Measurements on Ba2BiInSe5 (Cmc21) find a volume of 30.29 Å³/atom (293 K, diffraction). According to r2SCAN+rVV10, orthorhombic Ba2BiInSe5 (Cmc21) has an atomic volume of 30 A^3/atom.

At the r²SCAN level, cubic RaCuSi (P213) shows an atomic volume of 25 A^3/atom.

Experiment gives LaNiIn4 (Cmcm) a volume of 22.78 Å³/atom (diffraction). At the r²SCAN level, orthorhombic LaNiIn4 (Cmcm) shows an atomic volume of 23 A^3/atom.

According to r²SCAN, Cs3CaH5 (P4/mmm) has an atomic volume of 25 A^3/atom.

At the r2SCAN+rVV10 level, cubic Y8N7 (Fm-3m) shows an atomic volume of 16 A^3/atom.

At the r²SCAN level, orthorhombic LuCo2Tl (Pmma) shows an atomic volume of 18 A^3/atom.

In the lab, PbZrO3 (Pbam) shows a volume of 14.25 Å³/atom (300 K, diffraction). At the r²SCAN level, orthorhombic PbZrO3 (Ima2) shows an atomic volume of 14 A^3/atom.

At the r²SCAN level, tetragonal CaFe2Si2 (I4/mmm) shows an atomic volume of 16 A^3/atom.

According to r2SCAN+rVV10, SrSc2Sb (Cmcm) has an atomic volume of 29 A^3/atom.

According to r2SCAN+rVV10, LaRhSi2 (Cmcm) has an atomic volume of 19 A^3/atom.

At the r2SCAN+rVV10 level, cubic YScPd2 (Fm-3m) shows an atomic volume of 19 A^3/atom.

Experimentally, K2O (Fm-3m) has a volume of 22.22 Å³/atom (diffraction). According to r²SCAN, antifluorite K2O (Fm-3m) has an atomic volume of 21 A^3/atom.